Simulation summary

Calculations on MoW3C4 (Cm) with HSE06 yield an aggregate compressional wave velocity V_P of 5.132 km/s, a transverse acoustic velocity v_T in polycrystalline form of 2.776 km/s and an elastic-constant Debye temperature T_D of 413.4 K.
Calculations on Ruddlesden-Popper Ba2O4Zr with r2SCAN (remark: without LO-TO splitting) yield a top zone-centre optical mode of 533 cm⁻¹.
With PBEsol, we obtain for AsBr2Cl4Cs2Na (#139) a maximum zone-centre phonon frequency ω_max of the modelled cell of 259.6 cm⁻¹.
With r2SCAN, we obtain for BiRuTa (#216) a direction-averaged hole mass m_h (harmonic mean) of 0.639 m0.
Calculations on AuCa2Ga3 (#8) (uniaxial strain ε = -2.4% along [001]) with LDA yield an electronic density of states near the Fermi level (within about 0.2 eV) of 0.380 states/eV per atom.
Calculations on Ba2OTe (#129) with PBEsol yield a computed energy gap of 1.68 eV. Experimentally, it has a band gap of 2.93 eV (single crystal, optical absorption edge).
With LDA, we obtain for Hf5TiFe4Ni2 (I4/mmm) (remark: doubtful: it includes the strain energy of another functional's geometry) a ΔE_mix vs. P4/mmm Hf3Fe2Ni and P4/mmm Ti3Fe2Ni of 8.401 meV per atom.
Calculations on SrPbSb2O4Cl2 (Amm2) with PBEsol yield an average electron effective mass of 0.60 m0.
Calculations on AuNb2Ta2 (#12) with PBEsol yield an E_form of -0.04 eV atom⁻¹.
With r²SCAN0, we obtain for AgCsS (#129) a computed minimum vertical band gap of 2.937 eV.
With PET-OMat-S (machine-learned potential), we obtain for Pb4SrY (#119) an E_form of -0.19 eV atom⁻¹.
Calculations on K6OTe2 (#225) with HSE06 yield a volume of 34.5 Å^3/atom.
With HSE06, we obtain for Ag5Zr (#65) (at the lattice parameters of ZrPd5) (remark: without LO-TO splitting) a top zone-centre optical mode of 227 cm⁻¹.
With PBEsol, we obtain for BiNbZr (#139) an E_form of -0.24 eV atom⁻¹.
Calculations on Br4InNa2Tl (#10) with HSE06 yield a computed minimum vertical band gap of 3.430 eV.
Calculations on Nb (#70) ((010)-plane biaxial strain: +1.5%, cell clamped out of plane) with LDA yield an electronic density of states near the Fermi level (within about 0.2 eV) of 1.112 states/eV per atom, an average Fermi velocity of 5.601 10⁵ m/s, an energy relative to the unstrained structure of 7.735 meV per atom and an average in-plane stress (σ_xx + σ_yy)/2 (tensile > 0) of 5.597 GPa.
With r2SCAN, we obtain for BaFeRhP2 (I-4m2) a wavenumber of the lowest-lying optical phonon at the Brillouin zone centre (negative if imaginary) of 86.19 cm⁻¹.
With r²SCAN+SOC, we obtain for Ba6Ge3PbSn2 (#5) (remark: doubtful: it includes the strain energy of another functional's geometry) an E_form of -0.76 eV atom⁻¹.
Calculations on SnGeSi4 (Imm2) with LDA (remark: doubtful: the gap is so narrow that the bands may be inverted) yield a direction-averaged hole mass m_h (harmonic mean) of 0.155 m0.
With PBEsol+D3(BJ), we obtain for ordered Ga0.25Al0.75 (#65) an E_form of 0.00 eV atom⁻¹.
Calculations on SSc4 (#166) (at 0.5 GPa) with MS1 yield an electronic density of states near the Fermi level (within about 0.2 eV) of 1.247 states/eV per atom.
With HSE06, we obtain for MgZn5CdO7 (Cm) a volume of 12.4 Å^3/atom.
With QSGW, we obtain for BaSbO3 (R-3) (on the lattice of BaBiO3) a computed minimum vertical band gap of 3.567 eV. In the lab, unstrained BaSbO3 (breathing-distorted cubic perovskite, Fm-3m) shows a smallest direct gap of 2.54 eV (powder, 300 K, diffuse reflectance spectroscopy).
Calculations on Mo2SSe7W2 (#8) (uniaxial strain ε = -0.5% along [001]) with r²SCAN+D3(BJ) yield a unit-cell edge length a of 26.59 Å, a unit cell dimension b of 3.286 Å, a c of 5.656 Å, a mass density of 7.872 g/cm^3, an avg. NN distance r_NN of 2.492 Å and a minimum first-shell distance around W of 2.520 Å.